crystal & space group & theory & atomic volume [Å^3/atom] & observed \\
\hline
Li2CdGeBr6 & R3 & optB88-vdW & 27 & - \\
Mo3Rh & Pm-3n & r²SCAN & 15 & - \\
ScCuAl2 & C2/m & GGA-PBEsol & 16 & - \\
parascandolaite (KMgF3) & - & PET-MAD-S 1.6 (machine-learned potential) & 13 & volume = 12.67 Å³/atom (diffraction) \\